- Sr3ZrSn2O9 (space group Cmmm, no. 65): SCAN electron band mass 0.33 mₑ
- Bi2SiWO8 (space group Pm, no. 6): LDA electron band mass 1.11 mₑ
- ordered NiGe0.5Si0.5 (space group Pmc2_1, no. 26), biaxially strained by +0.5% in the (010) plane: PBE longest center-to-vertex distance in the Si coordination polyhedron 2.792 angstrom, ε_⊥ (normal to the (010) plane) -0.478 %
- SrFe2PbO6 (space group P4/mmm, no. 123): MACE-MPA-0 (machine-learned potential) G_VRH 74.92 GPa, Hill-averaged Young's modulus 195.1 GPa, elastic tensor component C11 246.5 GPa, elastic tensor component C12 118.6 GPa, elastic tensor component C13 127.2 GPa, elastic tensor component C33 240.9 GPa
- Li2TaSbO6 (space group R3), +1% biaxial strain in the (0001) plane, other dimensions held: LDA average nearest-neighbor distance 1.963 angstrom, minimum first-shell distance around Sb 1.964 angstrom, longest center-to-vertex distance in the Sb coordination polyhedron 2.004 angstrom
- PbGe (space group P6_3mc, no. 186): PBEsol lowest optical phonon frequency at Γ (imaginary shown as negative) 20.07 cm-1
- ordered MoS1.5Se0.5 (space group P3m1, no. 156): PBE+D3(BJ) cell volume per atom 18 Å³ per atom
- WPF (space group P-6m2): vdW-DF DOS within ~0.2 eV of E_F 1.007 states/eV per atom
- CdZn3S3Te (space group P3m1): r2SCAN cell volume per atom 23 Å³ per atom
- magnesium metasilicate ilmenite: PBE cell volume per atom 9 Å³ per atom [measured: volume = 8.75 Å³/atom (diffraction)]
- Ga3Sb2As (space group P3m1, no. 156), biaxially strained by -0.75% in the (0001) plane: PBEsol ε_⊥ (normal to the (0001) plane) 0.387 %
- Sc2YN3 (space group I4/mmm, no. 139), biaxially strained by -0.8% in the (001) plane: PBEsol lattice parameter a 3.248 angstrom, unit cell dimension c 13.85 angstrom, calculated density 5.022 g cm⁻³, average nearest-neighbor distance 2.214 angstrom, minimum first-shell distance around Y 2.296 angstrom, longest center-to-vertex distance in the Y coordination polyhedron 2.384 angstrom
- chalcopyrite zinc germanium diarsenide (space group I-42d, no. 122), -1% uniaxial strain parallel to [001]: PBE ⟨ε_⊥⟩ 0.317 %
- stannite-type CuZn2GaS4, under uniaxial strain of +2% in the [001] direction, other dimensions fixed: PBE+rVV10L orientationally averaged effective hole mass (harmonic average) 0.430 mₑ
- β′-NbRu, under 3 GPa pressure: PBE (remark: without LO-TO splitting) highest-frequency Γ mode without LO–TO splitting 151 cm-1
- TaRuCoPt (space group P4mm): LDA (remark: doubtful) largest on-site spin moment 0.000 μB
- Ni2AgCuAl2 (space group Amm2): PET-MAD-S 1.6 (machine-learned potential) cell volume per atom 15 Å³ per atom
- molybdenum(IV) telluride, 2D sheet, +0.5% in-plane biaxial strain: PBE electron affinity (EA) 3.9 eV
- titanium(III) orthophosphate (space group Cmcm, no. 63), biaxially strained by -1% in the (010) plane: r2SCAN (remark: doubtful) DOS within ~0.4 eV of E_F 0.203 states/eV per atom
- In6PAs5 (space group P3m1), -2.4% biaxial strain in the (0001) plane: r2SCAN strain energy per atom 13.24 meV atom⁻¹, avg. in-plane stress (+ = tension) -3.266 GPa
- Cu3NbSe3S (space group R3m): r2SCAN lattice parameter a 7.883 angstrom, unit cell dimension c 9.881 angstrom, calculated density 5.176 g cm⁻³, average nearest-neighbor distance 2.366 angstrom, minimum first-shell distance around Cu 2.321 angstrom, longest center-to-vertex distance in the Cu coordination polyhedron 2.474 angstrom
- GaBNP (space group P3m1, no. 156), at the lattice parameters of AlBNP: rev-vdW-DF2 DOS within ~0.2 eV of E_F 0.155 states/eV per atom, average Fermi velocity 11.81 10⁵ m/s
- Cs3LuCl3Br3 (space group R3m, no. 160), under 1 GPa pressure: PBE cell volume per atom 41 Å³ per atom
- HfZrN (space group Cmmm): SevenNet-l3i5 (machine-learned potential) E_f -1.3 eV per atom
- InAgTe2 (space group P-42_1m, no. 113), biaxially strained by +3% in the (100) plane: r2SCAN (remark: doubtful) DOS within ~0.2 eV of E_F 0.183 states/eV per atom
- NbMnB4 (space group Pmmm, no. 47), -3% uniaxial strain parallel to [010]: PBEsol DOS within ~0.4 eV of E_F 0.371 states/eV per atom, largest on-site spin moment 1.810 μB, strain energy per atom 9.642 meV atom⁻¹, uniaxial stress (tension positive) -12.31 GPa
- simple cubic elemental antimony: r2SCAN+D3(BJ) (remark: doubtful) DOS within ~0.2 eV of E_F 0.443 states/eV per atom
- SnBiSbTe4, 2D sheet, +2% in-plane biaxial strain: r2SCAN IP 5.2 eV
- PbSnTe2 (space group P4/mmm, no. 123), +0.75% uniaxial strain parallel to [100]: PBEsol (remark: without LO-TO splitting) highest-frequency Γ mode without LO–TO splitting 87 cm-1 [measured: unstrained Pb0.5Sn0.5Te (alloy, cubic rocksalt, Fm-3m): highest zone-centre phonon = 41.13 cm⁻¹ (300 K, inelastic neutron scattering)]
- ordered Zr0.25Ti0.75O2 (space group Cmmm, no. 65), under +1.5% shear between [100] and [010]: rigid-ion Morse (force field) (remark: without LO-TO splitting) highest-frequency Γ mode without LO–TO splitting 918 cm-1
- HfMoN2 (space group P-3m1, no. 164), 8% unlike-species pairs, P-3m1 ordering: LDA (remark: doubtful: it includes the strain energy of another functional's geometry) energy relative to the P3m1 ordering 12.37 meV atom⁻¹
- In5Al2PAs6 (space group Imm2, no. 44): PET-OMat-S+D3(BJ) (machine-learned potential) (remark: without LO-TO splitting) highest-frequency Γ mode without LO–TO splitting 357 cm-1